First-principles data

PBE+U gives LiFe3Co2O8 [R3m] a net moment of 0.8 μB per atom.
PBE predicts that a two-dimensional crystal of VCrCl6 (+1% in-plane uniaxial strain perpendicular to the shortest lattice vector, other dimensions fixed) has a net moment of 0.6 μB per atom.
PBEsol predicts that Cu2ZnSnO4 [P-3m1] (biaxially strained by +0.75% in the (0001) plane) (remark: doubtful) has a net moment of 0.1 μB per atom.
PBE predicts that zinc-blende CrSe has a net moment of 2.0 μB per atom.
LDA gives W2MoReS8 [P-6m2] a net moment of 0.0 μB per atom.
r²SCAN gives Ni4Co4CN [P4/mmm] a net moment of 0.9 μB per atom.
PBE gives Co3Cu2Si [P4332] a net moment of 0.6 μB per atom.
TPSS predicts that Sr2RuTiO6 [P4/mmm] (remark: doubtful) has a net moment of 0.1 μB per atom.
revTPSS gives Li2MnCoAs2 [P-4m2] (+1.2% biaxial strain in the (001) plane) (remark: doubtful) a net moment of 0.3 μB per atom.
r²SCAN predicts that cubic SrFeO3 has a net moment of 0.8 μB per atom. Experiment gives it a saturation moment per atom of 0.7 μB (in a saturating field, 4 K, pulsed-field magnetization along [111]).
r²SCAN predicts that matlockite-type NdOCl has a net moment of 1.0 μB per atom.
r²SCAN+rVV10 gives Ni2Cu2N [P4/mmm] (+1.6% [110] uniaxial strain, lateral dimensions fixed) a net moment of 0.1 μB per atom.
LDA predicts that Nb2Ni3Ag [R-3m] has a net moment of 0.0 μB per atom.
PBE gives Co2Ni2Cu4Al7 [P3m1] (biaxially strained by -1.2% in the (0001) plane) a net moment of 0.2 μB per atom.
PBE+U gives Ni2InGaO5 [P63/mmc] a net moment of 0.0 μB per atom.
PBEsol gives CuFeV2O7 [C2] (+2.4% (010) biaxial strain, out-of-plane dimension fixed) a net moment of 0.5 μB per atom.